First-principles data

According to CHGNet 0.3.0 (machine-learned potential), Ag2PbO2 (space group C2/c) (+1.5% biaxial strain in the (001) plane) has an average volume per atom of 18.7 Å^3/atom. In experiments on unstrained Ag2PbO2 (C2/c), the volume is 17.30 Å³/atom (diffraction).